Calculated properties

r2SCAN+U+rVV10 gives KNpVCl6 (space group No. 163) a minimum V–Cl interatomic distance of 2.50 angstrom, a minimum Np–Cl interatomic distance of 2.74 angstrom and a minimum K–Cl interatomic distance of 3.07 angstrom.

DFT (r2SCAN) predicts that Mg2RuIrSn4 (space group No. 38) has a mean imaginary dielectric constant ε₂ due to interband transitions at wavelengths of 800 to 2500 nm of 25.

DFT (r2SCAN) predicts that La5YIn3 (space group No. 193) has an average La Bader charge of 0.87 e, an average Y Bader charge of 1.28 e and an average In Bader charge of -1.88 e.

DFT (r2SCAN) predicts that Zr2PdAl6 (space group No. 164) has a ħω_p of 3.03 eV, a Fermi velocity vF (rms) of 5.16 ×10⁵ m/s, a λ × ρ0 of 30.2 ×10⁻¹⁶ Ω m², a ħω_p,min of 2.63 eV, an ωp,max of 3.69 eV and a resistivity × MFP along the best axis of 20.7 ×10⁻¹⁶ Ω m².

DFT (r2SCAN) predicts that ThZrF8 (space group No. 14) has a ⟨V_Bader⟩(Th) of 16.1 Å³, a ⟨V_Bader⟩(Zr) of 9.7 Å³ and a ⟨V_Bader⟩(F) of 14.3 Å³.

DFT (r2SCAN) gives CaTi(PO4)2 (space group C2/m) a minimum P–O interatomic distance of 1.50 angstrom, a minimum Ti–O interatomic distance of 1.88 angstrom and a minimum Ca–O interatomic distance of 2.37 angstrom.

DFT (r2SCAN) gives YIrO5 (space group No. 15) a 4d-projected electron count per Y site in the occupied bands of 1.1, a mean energy of the filled yttrium 4d states measured from the Fermi level of -3.21 eV, a 5d-projected electron count per Ir site in the occupied bands of 5.8, a mean energy of the filled iridium 5d states measured from the Fermi level of -5.78 eV, a 2p-projected electron count per O site in the occupied bands of 4.8 and a mean energy of the filled oxygen 2p states measured from the Fermi level of -3.15 eV.

hybrid DFT (HSE06) gives NpTe3 (space group No. 63) a calculated bandgap energy of 0.00 eV.

r2SCAN+U predicts that NiFe2(PO4)2 (space group No. 4) has an electron density-of-states effective mass of 14 m_0, an effective density of states for electrons at T = 300 K of 1.3e+21 cm^-3, a gap to the next-higher conduction band in the same spin channel of 0.17 eV, a density of states effective mass of holes of 33 m_0, a valence-band effective DOS at 300 K of 4.7e+21 cm^-3 and an E(VB) − E(VB−1) in the spin channel of the valence-band maximum of 0.25 eV.

GW (G0W0 from r2SCAN) gives ZnAs2 (space group No. 14) a calculated direct band gap of 1.00 eV, a renormalisation factor Z at the valence-band maximum of 0.76, a QP weight at the CBM of 0.77, a calculated band gap including spin-orbit coupling of 0.99 eV and a calculated SOC-corrected minimum direct gap of 0.99 eV. When it is measured, the band gap is 1.05 eV (monoclinic, exciton optical spectroscopy) and the band gap is 0.9 eV (298 K).

DFT (r2SCAN) predicts that TiV4Si3 (space group I4/mcm) has a log-log slope of magnetic moment versus volume of 11.9 and a bulk modulus (K) of 138 GPa.

DFT (r2SCAN) gives SrSc(PO4)2 (space group C2/m) a single-crystal elastic constant C44 of 28.2 GPa, a single-crystal elastic constant C55 of 37.7 GPa, a single-crystal elastic constant C66 of 27.4 GPa, a single-crystal elastic constant C15 of -22.8 GPa, a single-crystal elastic constant C25 of -11.5 GPa and a single-crystal elastic constant C35 of 8.4 GPa.

DFT (r2SCAN) gives BaLa2ZnS5 (space group No. 140) an electron effective mass m* of 0.58 m_0.

DFT (r2SCAN) gives Ag6AlSn (space group No. 123) a ħω_p of 7.51 eV, a Fermi velocity vF (rms) of 11.3 ×10⁵ m/s, a λ × ρ0 of 10.2 ×10⁻¹⁶ Ω m², a ħω_p,min of 7.35 eV, an ωp,max of 7.59 eV and a resistivity × MFP along the best axis of 10.1 ×10⁻¹⁶ Ω m².

DFT (r2SCAN) predicts that Ag3Zn2Ga6 (space group No. 166) has an unscreened intraband plasma energy of 7.76 eV, a minimum unscreened ħω_p over polarizations of 5.82 eV, a lowest plasmon frequency of 12.23 eV, a plasmonic figure of merit −ε′/ε″ at 633 nm of 1.2, a total solar absorptance of an opaque surface of 15 % and a visible light transmittance of a 10 nm film of 13 %.

DFT (r2SCAN) gives NiRh2Se2 (space group Ibam) an ε1 at 633 nm of -3.4 and an imaginary part of the dielectric function at 633 nm of 28.

DFT (r2SCAN) predicts that Ta2Ni21B6 (space group Fm-3m) has an ε1 at 633 nm of 1.5 and an imaginary part of the dielectric function at 633 nm of 26.

DFT (r2SCAN) predicts that Si3C (space group No. 115) has a σ_abs/V for a small spherical nanoparticle in water at λ = 400–700 nm of 2.2 μm²/μm³ and a σ_abs/V for a small spherical nanoparticle in water at λ = 700–1350 nm of 2.6 μm²/μm³.

DFT (r2SCAN) gives CsEuTe3O8 (space group No. 2) a 5s-projected electron count per Te site in the occupied bands of 1.3, a barycentre of the filled part of the Te 5s band referenced to the valence band edge Ev of -8.08 eV, a 5p-projected electron count per Te site in the occupied bands of 1.9, a barycentre of the filled part of the Te 5p band referenced to the valence band edge Ev of -4.21 eV, a 2p-projected electron count per O site in the occupied bands of 5.0 and a barycentre of the filled part of the O 2p band referenced to the valence band edge Ev of -2.47 eV.

DFT (r2SCAN) gives MnZnGa2 (space group No. 123) a 4p-projected electron count per Ga site in the occupied bands of 2.6 and a mean energy of the filled gallium 4p states measured from the Fermi level of -4.41 eV.

DFT (r2SCAN) predicts that Ca2Au2Zn (space group No. 71) has a ρ × λ (worst axis) of 19.1 ×10⁻¹⁶ Ω m².

DFT (r2SCAN) gives CaMgNbO4F (space group C2/c) an electron density-of-states effective mass of 0.75 m_0, an effective density of states for electrons at T = 300 K of 1.6e+19 cm^-3, an energy separation to the next conduction band of 0.32 eV, a hole mass of 5.5 m_0, a density of states effective mass of holes of 12 m_0 and a valence-band effective DOS at 300 K of 9.9e+20 cm^-3.

DFT (r2SCAN) predicts that K4TlLa3S8 (space group R-3m) has a r2SCAN gap without SOC of 0.76 eV.

r2SCAN+rVV10 predicts that C22H12MnO8 (space group No. 2) has a molecular-field ordering temperature of 27 K, a paramagnetic Curie temperature θp of -27 K, a magnon energy bandwidth of 2.8 meV and a maximum magnon velocity v_max of 1.9 km s⁻¹.